DFT results

monoclinic LaBa₃O₄ (space group C2/m), (010) face, 9.4-Å-thick slab by SevenNet-0 (machine-learned potential) → γ_surf 0.4 J/m²
tetragonal NiBa₂O₄ (space group I4/mmm), neutral Ni-site vacancy (V_Ni), calculated in a cell of 35 atoms by DFT-PBEsol → electronic density of states near the Fermi level (within about 0.4 eV) 0.852 states/eV per atom, spin polarization around the Fermi energy -24.02 %, total magnetic moment per cell 3.683 μ_B, largest local spin magnetic moment μ_spin 0.480 μ_B
monoclinic NiCoPdPt₃Si₆ (space group Pm) by DFT-PBEsol → B0 198 GPa
LaTlSeTe (space group R3m), (11-20) surface, 6.7 Å film by DFT-HSE06 → electron affinity (EA) 2.9 eV
monoclinic Zn₃Hg₃S₄Te₂ (space group Cm) by MGGAC → calculated electronic band gap 1.0 eV
orthorhombic Cd₅Zn₃SeTe₇ (space group Pmm2) by DFT-r2SCAN → mass density 5.650 g/cm³, mean distance to the closest neighbouring atom 2.687 Å, a-axis length 4.462 Å, unit-cell edge length b 8.969 Å, cell length c 12.71 Å, avg. distance from Zn to its 4 NNs 2.646 Å
rhombohedral Ba₂NCl (space group R3̄m), O incorporated on the Cl sublattice (O_Cl), 25% O doping by DFT-PBEsol → total magnetic moment per cell 1 μ_B, largest local spin magnetic moment μ_spin 0.340 μ_B
CoAs2O6 (space group P-31m) by DFT-PBEsol (remark: not the ground state) → largest local spin magnetic moment μ_spin 2.591 μ_B [measured: ordered moment 2.66 μB (for Co, low-temperature neutron powder diffraction)]